Calculated properties

| Compound | Symmetry | Theory | Result |
|---|---|---|---|
| A15 V<sub>3</sub>Sb | - | PBEsol | net magnetic moment μ 0.0 μB/atom |
| La<sub>2</sub>Al<sub>3</sub>Si<sub>3</sub> | P3m1, #156 | r2SCAN | density 4.12 g/cc; ΔE vs. competing phases 1 meV/atom; cohesive energy E<sub>c</sub> 4.65 eV atom⁻¹; DOS at E<sub>F</sub> 0.21 per eV per atom |
| SrBeBiH | P3m1, #156 | G0W0 with spin-orbit coupling | calculated energy gap 1.7 eV |
| LiRhSi<sub>2</sub>O<sub>6</sub> | C2/c, #15 | r2SCAN | B<sub>0</sub> 136 GPa |
| Ti<sub>2</sub>WB<sub>5</sub> | Cmcm, #63 | r2SCAN | G 254 GPa; Young's modulus (Y) 590 GPa |
| LaCuO3 | Pm-3m | HSE06 | maximum on-site magnetic moment 0.98 Bohr magnetons; saturation magnetization 0.00 T |
| ordered PdTe<sub>1.5</sub>Se<sub>0.5</sub> | P-3m1, #164 | r2SCAN | density 7.83 g/cc; ΔE vs. competing phases 21 meV/atom; cohesive energy E<sub>c</sub> 3.23 eV atom⁻¹; DOS at E<sub>F</sub> 0.43 per eV per atom |
| Gd<sub>3</sub>SiO<sub>5</sub>N | Cmc2<sub>1</sub>, #36 | an estimate of Ce³⁺'s light (PBEsol ΔSCF and a learned potential's force constants, scaled to measurement) | estimated Ce³⁺ 5d→4f emission energy 2.34 eV |